C22H32S4 (P-1): theory against experiment

Volume
- calculated, r2SCAN+D3(BJ)-ATM: 8.913 Å³/atom
- calculated, r2SCAN+D3(BJ): 8.794 Å³/atom
- calculated, rVV10: 8.763 Å³/atom
- calculated, r2SCAN+rVV10: 8.73 Å³/atom
- experiment: 9.39 Å³/atom (293 K, diffraction)